Computed values

compound; symmetry; system; method; calculated electronic band gap [eV]; measured
Mg2HgZnSe3S; Cm; at 3 GPa; mBEEF; 2.00; -
ordered Ag2Si0.25Ge0.75S3; #1; -; HSE06 hybrid DFT; 2.18; -
Cu3NbSe4; I-42m; -; DFT (PBEsol); 0.15; Cu3NbSe4 (P-43m): band gap 2.14 eV (powder, optical absorption)
SrNbNO2; #140; -; HSE06 hybrid DFT; 1.39; band gap 1.8 eV (perovskite, powder, UV-vis diffuse reflectance spectroscopy)
TaW6; #12; -; DFT (PBEsol); 0.00; -
TaWO5; #15; -; LAK; 0.00; -
pyrite-type PbO2; Pa-3; +4.5% uniaxial strain along [001], other dimensions held; DFT (PBEsol); 0.00; unstrained PbO2 (β, P42/mnm): optical gap 1.7 eV
Ca2Co3Cd; #166; spins up-up-down; HSE06 hybrid DFT; 0.00; -
C2H2N4O12; #14; +1.2% biaxial strain in the (010) plane; DFT-LDA; 4.04; -
gamma''-NbNi3; #139; +2% uniaxial strain along [001], other dimensions held; mTASK; 0.00; -
YNiSi; #109; -; HSE06 hybrid DFT; 0.00; -
Mg2GdLi; #139; on the lattice of Mg2GdAg; HSE06 hybrid DFT; 0.00; -
MgCdSc3Ag; #139; -1% biaxial strain in the (110) plane; HSE06 hybrid DFT; 0.00; -
Ti2TaVN2; #99; -; HSE06 hybrid DFT; 0.00; -
ordered Mg0.375Zn0.625S0.75Se0.25; #156; -; EV93; 2.36; -
As2SSe2; #166; -; HSE06+D3(BJ); 0.68; "As2SSe2 (amorphous): optical gap 1.62 eV (298 K, glass; edge at 15% transmission, 0.178 cm thick (absorption about 8 cm-1), optical transmission)"